Computed values

Within hybrid DFT (HSE06), AlMg2N3Sr in Pnnm, #58 is found to have a computed E_g of 2.97 eV. AlGa2Ni2 in P-3m1, #164 was studied in DFT (r2SCAN), where its computed E_g equals 0.00 eV. BeCdTe2 in I-42d, #122 (start: r²SCAN) was studied in GW (G₀W₀@r²SCAN), where its computed E_g equals 3.05 eV. Within HSEsol, Mg26SnSe27 in F-43m is found to have a computed E_g of 1.65 eV. orthorhombic LaGaO3 in Pnma was studied in hybrid DFT (HSE06), where its computed E_g equals 5.42 eV. In experiments on LaGaO3 (Pnma), the band gap is 4.4 eV. AgCsTe in P4/nmm, #129 was studied in HSE06+D3, where its computed E_g equals 1.76 eV. Within hybrid DFT (HSE06), hexagonal ErGaO3 (remark: 4f levels left out) is found to have a computed E_g of 4.70 eV. Within r²SCANh, SrZn15SeS15 in Pmc21 is found to have a computed E_g of 3.24 eV. Within hybrid DFT (HSE06), manganese metagermanate in C2/c, #15 is found to have a computed E_g of 2.67 eV. Ca16Sb2Si3Te7 in P1, #1 (start: r²SCAN) was studied in GW (G₀W₀@r²SCAN), where its computed E_g equals 1.87 eV. CeO16Th7 in C2/m, #12 was studied in DFT (r2SCAN), where its computed E_g equals 2.17 eV. Hf2NPb2 in P-3m1, #164 was studied in DFT (r2SCAN), where its computed E_g equals 0.00 eV.